{"formula": "As2Te3", "case": "sheet", "xc": "PBEsol", "calculated electronic band gap [eV]": 0.6}
{"formula": "CaTl₂Si₂", "sg": "P4mm", "case": "+0.5% biaxial strain in the (110) plane", "xc": "revPBE+D3(BJ)", "volume [Å³ per atom]": 29}
{"formula": "ordered MnSe₀.₅Te₀.₅", "sg": "P3m1", "xc": "PET-OMat-S (machine-learned potential)", "remark": "not the ground state", "compression modulus [GPa]": 35}
{"formula": "PbSi₇", "sg": "R3m", "xc": "PBEsol", "ΔHf [eV per atom]": 0.2}
{"formula": "MgPb₄Se₃Te₂", "sg": "Cm", "case": "+1.5% shear strain between [100] and [010]", "xc": "HSE06@PBE", "calculated electronic band gap [eV]": 1.2}
{"formula": "ordered VS₁.₅Te₀.₅", "sg": "P3m1", "xc": "HSEsol", "highest spin moment of any atom [μB]": 1.117}
{"formula": "scheelite strontium tungsten oxide", "sg": "I4₁/a", "xc": "PBE", "remark": "doubtful: it includes the strain energy of another functional's geometry", "ΔHf [eV per atom]": -2.6, "experimental value": "formation enthalpy = -1639 kJ/mol, or -2.832 eV/atom (298 K, Barin's thermochemical tables)"}
{"formula": "Al₂B₂N₃P", "sg": "Cm", "xc": "PBE", "volume [Å³ per atom]": 10}